SrSc2O2(105) surface in #139
functional: r²SCAN+rVV10
remark: perhaps lowered by a distortion
surface formation energy: 0.80 J m-2

Sr5Tl3 in I4/mcm, (105) surface
functional: r²SCAN+rVV10
surface formation energy: 0.60 J m-2

La4Rh3Si in #25
functional: r²SCAN
heat of formation: -0.78 eV per atom

CuCdAlTe3 in I-42d
functional: HSE
calculated smallest direct band-gap energy Eg,dir: 1.84 eV
calculated band gap with SOC: 1.59 eV

SrSn3Se4 in #6
functional: HSE
p-type Fermi surface complexity factor calculated with the HSE06 hybrid functional: 1.7
hole mass mh along the lowest-mass direction with the HSE06 hybrid functional: 0.18 m_0
HSE06-calculated hole mass mh along the highest-mass direction: 3.05 m_0
smallest HSE06-calculated vertical energy distance from the hole band to the next band near the VB edge: 0.25 eV
assured hole complexity factor calculated with the HSE06 hybrid functional: 1.7
assured HSE06 hole DOS effective mass: 0.41 m_0

CuPdS2 in Pmna, neutral Cu vacancy, Cu-rich
functional: r²SCAN
E_f: 1.41 eV

SrCu2GeS4 in #154
functional: HSE
calculated E_gap: 2.40 eV
observed: SrCu2GeS4 (trigonal): band gap 2.8 eV

YPd4Si2 in P42/mnm
functional: r²SCAN
shear elastic modulus: 50 GPa
elastic modulus (E): 135 GPa

SrCu2As2 in I4/mmm, (103) surface
functional: r²SCAN
surface formation energy: 0.40 J m-2

ordered Ga0.75Al0.25P in #121
functional: the study of doping limits (r²SCAN+rVV10, against HSE06's band edges)
EC − EF at the n-type doping limit: -0.30 eV
p-type pinning energy relative to the VBM: -0.40 eV

La5In3 in I4/mcm
functional: r²SCAN+rVV10
mass density: 6.65 g/cm³
energy above the lowest-energy combination of other phases: -8 meV atom⁻¹
cohesive energy Ec: 4.18 eV per atom
total DOS at the Fermi energy: 0.79 per eV per atom

Hf5TaC4 in C2/m, dilute Te solute
functional: r²SCAN
ΔH_sol(Te on C site): 3.04 eV
solution energy of Te on the C site at saturation: 4.61 eV
volume change per Te atom substituting for C: 24.4 Å^3

GeSb4Se7 in #164
functional: HSE06+D3
calculated E_gap: 0.11 eV

Ba3(PSe4)(PO4) in #2
functional: G0W0 with the Bethe-Salpeter equation (from r²SCAN)
calculated optical band gap (G0W0-BSE): 2.68 eV
lowest direct exciton energy (G0W0+BSE): 2.68 eV
calculated exciton binding energy included in the optical gap: 0.40 eV

MoAl in #129
functional: r²SCAN
average volume per atom: 15.2 Å³/atom

HfZr5N4 in C2/m, interstitial O
functional: r²SCAN
O–host binding energy for a single guest atom: 5.40 eV
partial atomic volume of a single added O atom: -2.4 Å^3
ΔM_tot of the cell on adding one O atom: 0.00 Bohr magnetons

RaNb8O14 in #55
functional: r²SCAN
net spin moment: 0.00 Bohr magnetons per atom

Mn3FeGe2 in #38
functional: r²SCAN+rVV10
max. atomic moment: 3.57 Bohr magnetons
μ0M: 0.00 T
absolute spin polarisation at the Fermi level: 0.00 %
energy by which FM order is favored over the best competing order: -27 meV per magnetic atom

scheelite calcium tungsten oxide
functional: a hybrid's calculation of manganese's light (HSE06 ΔSCF on r²SCAN+U's structure, scaled to measurement)
luminescence energy of divalent manganese: 2.308 eV

BaBi2O6 in P-31m
functional: GGA-PBEsol
heat of formation: -1.43 eV per atom

ordered MgSe0.0625S0.9375 in #217
functional: r²SCANh
average volume per atom: 22.8 Å³/atom

Zr8H in P3m1, no spin
functional: r²SCAN
average volume per atom: 21.3 Å³/atom

Ba8Cr7SbF40 in #1, gap: own, wavelength: 589, thickness: 500
functional: r²SCAN+U with independent particles and r²SCAN+U's gap
polarization-dependent absorption edge shift: 1.62 eV
absorption coefficient at 589 nm: 0.00 per μm
photovoltaic efficiency limit for an absorber thickness of 500 nm: 0.3 %
electronic contribution to the relative permittivity at the independent-particle level: 2.67
V-number: 43.6

Cu2CoSiO5 in #12
functional: r²SCAN+U
average volume per atom: 11.4 Å³/atom

Sr2IrSi in #160
functional: r²SCAN+rVV10
K0: 36 GPa

BeZnSi2As4 in #82, start: r²SCAN
functional: GW (G₀W₀@r²SCAN)
calculated E_gap: 2.00 eV

Pr2ZnAl in P4/mmm
functional: r²SCAN
remark: 4f moments left out
net spin moment: 0.00 Bohr magnetons per atom

ScMg11Zn in C2/m
functional: r²SCAN
mass density: 2.18 g/cm³
energy above the lowest-energy combination of other phases: 76 meV atom⁻¹
cohesive energy Ec: 1.86 eV per atom
total DOS at the Fermi energy: 0.39 per eV per atom

LaPtSbO6 in P312
functional: HSE
calculated E_gap: 4.16 eV

Na2Rh12Ge7 in #174
functional: r²SCAN
shear elastic modulus: 56 GPa
elastic modulus (E): 152 GPa

Zr6Ga2C in P21/c
functional: GGA-PBEsol
net spin moment: 0.00 Bohr magnetons per atom

NiIr2(110) surface in #71
functional: RPBE
remark: on (110), next to Ir and Ni
dissociation barrier of adsorbed N2 (RPBE): 2.70 eV
dissociative adsorption barrier of gas-phase N2 (RPBE): 2.44 eV
final-state energy EFS for N2 dissociation (adjacent fragments, RPBE): 0.40 eV
DFT-RPBE transition state energy for dissociative chemisorption of N2: 2.44 eV